Calculated properties

RbScHgBr6 [P312, trigonal] by r2SCAN+D3(BJ) -> calculated lowest direct bandgap 2.451 eV
Mg14ZnSi [P-6m2, hexagonal] by HSE06 -> D(E) averaged from about 0.4 eV below to about 0.4 eV above E_F 0.350 states/eV per atom
ZrSn2Se6 [P-31m, trigonal], two-dimensional (2D) nanosheet, N = 2 layers by HSE06+D3 -> nearest-neighbor distance averaged over all atoms 2.695 angstrom, distance between the outermost atomic planes 9.589 angstrom, mean spacing of neighbouring layers 6.458 angstrom
NbInS2 [P-6m2, hexagonal], (11-20) facet, 6.6 Å thick film by PBEsol -> WF 4.33 eV
WMo2AlN4 [P3m1], (11-20) surface, 7.4 Å film by PBEsol -> WF 3.99 eV
FrRb4H5 [Immm, orthorhombic], (100) facet, 4.2 Å thick film by r2SCAN -> calculated energy gap 2.77 eV
chalcopyrite CuBSe2, Cu-site Ta (Ta_Cu), on 1 of 8 sublattice sites by SCAN (remark: doubtful: it includes the strain energy of another functional's geometry) -> substitution energy E_sub 3.93 eV
MgZnTe2 [Pna21, orthorhombic], (010) facet, 4.4 Å thick film by r2SCAN -> surface energy 0.27 J m⁻²
Sc3Se2S [Immm, orthorhombic], (100) facet, 9.4 Å thick film by r2SCAN+SOC -> WF 3.01 eV
Sr2CaAl9 [R-3m, rhombohedral], Sr-site Y (Y_Sr), on 1 of 8 sublattice sites by rev-vdW-DF2 (remark: doubtful: it includes the strain energy of another functional's geometry) -> substitution energy E_sub -0.51 eV
Cd4HgS2Te3 [Cm, monoclinic] by PET-OMAD-S (machine-learned potential) -> compression modulus 46 GPa
Co2NiCuAl4 [Amm2, orthorhombic], Al-site Ga (Ga_Al) (site 1 of 2), on 1 of 16 sublattice sites by HSE06 -> substitution energy E_sub 0.61 eV
Ag5Se [P-62m] by r2SCAN -> formation energy per atom 0.01 eV atom⁻¹
Sc3Ga3Al2N8 [P-4, tetragonal], neutral Al vacancy defect (Vac_Al) (site 1 of 2), supercell of 32 atoms by HISS -> calculated ε(lowest unoccupied) − ε(highest occupied) 0.000 eV, net spin magnetic moment per cell 1 μ_B, largest atomic spin magnetic moment 0.186 μ_B
Ca5Zn4Ga [P4/mmm, tetragonal], (110) facet, 10.2 Å thick film by LDA -> WF 3.05 eV
ZrTiN2 [P-3m1, trigonal], neutral N vacancy defect (Vac_N) (next to 3 Ti and 3 Zr), 32-atom cell, chemical potentials of the pure elements by MACE-MPA-0 (machine-learned potential) -> ΔE_f 2.80 eV
Y2LuScO6 [P21/c, monoclinic], (010) facet, 10.9 Å thick film by r2SCAN -> surface energy 1.51 J m⁻²
Ge6SnTe8 [R-3] by HSEsol -> calculated energy gap 0.21 eV
Pt4S5Te3 [Pm, monoclinic] by r2SCAN-L -> D(E) averaged from about 0.4 eV below to about 0.4 eV above E_F 0.232 states/eV per atom
WMo3P6SbAs [Cm, monoclinic] by GAM -> D(E) averaged from about 0.4 eV below to about 0.4 eV above E_F 0.209 states/eV per atom, energy relative to the composition-weighted average of WMo3P6As2 and WMo3P6Sb2 in their Cm forms 1.424 meV/atom
YRh2PdGa4 [R-3m, rhombohedral], neutral Ga vacancy defect (Vac_Ga) (10-fold site), supercell of 32 atoms by HSE06 -> D(E) averaged from about 0.4 eV below to about 0.4 eV above E_F 0.334 states/eV per atom
In4Al4P3As5 [Cm, monoclinic], neutral P antisite on the As site (P_As) (site 2 of 5), supercell of 32 atoms by r2SCAN -> mean outward displacement of first-shell atoms from the defect site -0.060 angstrom, largest displacement magnitude among host-lattice atoms 0.063 angstrom
Pb4SnSTe4 [Cm, monoclinic] by HSE06 -> calculated energy gap 0.77 eV
Ba4ScBi3O12 [Im-3m, cubic], neutral Ba vacancy defect (Vac_Ba), supercell of 40 atoms by PBEsol (remark: doubtful: the cell's symmetry or starting geometry may have kept it from a lower structure) -> D(E) averaged from about 0.4 eV below to about 0.4 eV above E_F 0.140 states/eV per atom
Ti2TaGe [P4/mmm, tetragonal] by PBEsol -> c13 103.2 GPa, c33 265.0 GPa, c44 90.77 GPa, Poisson's ratio (Voigt–Reuss–Hill average) 0.335
Cu2InAlTe4 [I-4, tetragonal], In-site Hg (Hg_In), on 1 of 5 sublattice sites by MACE-MPA-0 (machine-learned potential) -> substitution energy E_sub 0.46 eV
SeS3 [P1, triclinic] by revM11 -> calculated energy gap 6.83 eV
Mg2Cd2S3Te [R3m, rhombohedral] by MACE-MPA-0 (machine-learned potential) -> c44 12.35 GPa, Poisson's ratio (Voigt–Reuss–Hill average) 0.352, v_L (polycrystal) 4.187 km/s, S-wave velocity of the polycrystalline material 2.000 km/s, Debye temperature derived from elastic moduli 221.8 K
LiScIrSb [F-43m, cubic], (110) facet, 9.0 Å thick film by HISS -> calculated energy gap 0.00 eV
K3NiO2 [P42/mnm, tetragonal] by PET-OMat-S (machine-learned potential) -> volume 22.0 Å³ per atom; vs expt.: K3NiO2 (P41212): volume 21.34 Å³/atom (diffraction)
Mg6CoNiO8 [P4/mmm, tetragonal], neutral Mg vacancy defect (Vac_Mg) (site 3 of 3), supercell of 32 atoms by EV93 -> net spin magnetic moment per cell 7.999 μ_B, largest atomic spin magnetic moment 1.972 μ_B
Zn3Si2GeC3S3 [P31m] by PBEsol -> static k value 11.2